DFT results

crystal	space group	method	remark	result	experiment
α-cadmium sulfate	-	r²SCAN	-	lattice constant a 6.578 Å; lattice constant b 4.712 Å; lattice constant c 4.741 Å	a = 6.558, b = 4.698, c = 4.719 Å (diffraction, on the paper's own axes)
Pb2NbO2(SeO3)2Cl	P21	RPBE	it relaxed far from the starting structure	lattice constant a 9.449 Å; lattice constant b 5.599 Å; lattice constant c 11.268 Å; cell angle β 113.73 degrees	-
YFe3	R-3m	vdW-DF3-opt2	-	lattice constant a 5.020 Å; lattice constant c 23.973 Å	a = 5.133, c = 24.6 Å (PuNi3 type)
NaAlGe	P4/nmm	r2SCAN0	-	lattice constant a 4.129 Å; lattice constant c 7.346 Å	a = 4.163, c = 7.415 Å (anti-PbFCl type, single crystal, single-crystal XRD)
antiferroelectric orthorhombic lead hafnate	-	MS2	-	lattice constant a 5.839 Å; lattice constant b 11.692 Å; lattice constant c 8.155 Å	a = 5.856, b = 11.729, c = 8.212 Å (100 K, diffraction, on the paper's own axes)
MnSO4 (manganese sulfate)	Cmcm	B3LYP	-	lattice constant a 5.313 Å; lattice constant b 8.225 Å; lattice constant c 6.944 Å	a = 5.267, b = 8.046, c = 6.848 Å (diffraction, on the paper's own axes)
Bi3(TeO6)(BO3)	P63	revPBE	-	lattice constant a 9.064 Å; lattice constant c 5.969 Å	a = 8.751, c = 5.898 Å (293 K, diffraction)
2H-tungsten diselenide	P63/mmc	vdW-DF2	-	lattice constant a 3.440 Å; lattice constant c 13.726 Å	a = 3.29, c = 12.95 Å (hexagonal)
pyrite-type SiP2	Pa-3	rVV10	-	lattice constant a 5.804 Å	a = 5.691 Å (diffraction)
pyrochlore neodymium zirconate	-	r2SCAN+D3	-	lattice constant a 10.682 Å	a = 10.691 Å (cubic pyrochlore, 300 K, powder XRD)
α-quartz-type gallium arsenate	-	HSE06+D3	-	lattice constant a 4.970 Å; lattice constant c 11.389 Å	a = 4.993, c = 11.366 Å (293 K, diffraction)
tetragonal thallium monoselenide	I4/mcm	PBE	-	lattice constant a 8.254 Å; lattice constant c 7.152 Å	a = 8.03, c = 7.014 Å